First-principles data

crystal  symmetry  case  method  remark  result  experiment
Cs2Au4CdS4  Ibam  -  PET-MAD-S 1.6 (machine-learned potential)  -  lowest optical phonon frequency at Γ (imaginary shown as negative) 16.64 cm-1  -
rock salt CrN  -  -  r2SCAN  not the ground state; doubtful  average volume per atom 9.2 Å^3/atom  volume 8.92 Å³/atom (diffraction)
Cs2Ti3MnO9  C2/m  -  r2SCAN  -  highest spin magnetic moment among all atomic sites 2.860 μ_B  -
Nb3W3C5  Cm  uniaxial strain ∥ [100]: +1.6%  PW91  -  density of states within about 0.4 eV of the Fermi energy 0.416 states/eV per atom  -
Ti3InN4  Pm-3m  -  MACE-MPA-0 (machine-learned potential)  -  B0 250 GPa  -
Ca3CrGaO6  R-3c  -  PBE+U  -  E_form -2.81 eV atom⁻¹  -
Ta3V7Ge6  P-62m  (10-10) in-plane biaxial strain of +4.5%  PBEsol  -  cell parameter along the c axis 5.149 angstrom; theoretical density 9.072 g cm⁻³; average nearest-neighbour interatomic distance 2.532 angstrom; shortest Ta nearest-neighbour distance 2.556 angstrom; d_max from Ta to its first coordination shell 3.383 angstrom; out-of-plane strain normal to (10-10) -2.712 %  -
Ge7S3Se4  R3m  43% unlike-species pairs, R3m ordering  PBEsol  -  E_form -0.26 eV atom⁻¹  -
Tl2FBr  P4/mmm  -  PBE  -  electron effective mass m* 0.41 m0  -
Rb2MnFeF6  P4/mmm  -  PBE+U  -  cell length a 4.300 angstrom; cell parameter along the c axis 8.453 angstrom  -
rock salt GeSe  -  at 1 GPa  r2SCAN  -  calculated band-gap energy 0.00 eV  GeSe (Pnma) at ambient pressure: band gap 1.2 eV (optical)
brownmillerite-type Sr2Fe2O5  Ima2  spins antiparallel between neighbouring (100) planes  PBEsol  -  average volume per atom 13.0 Å^3/atom  Sr2Fe2O5 (Ima2): volume 13.57 Å³/atom (diffraction)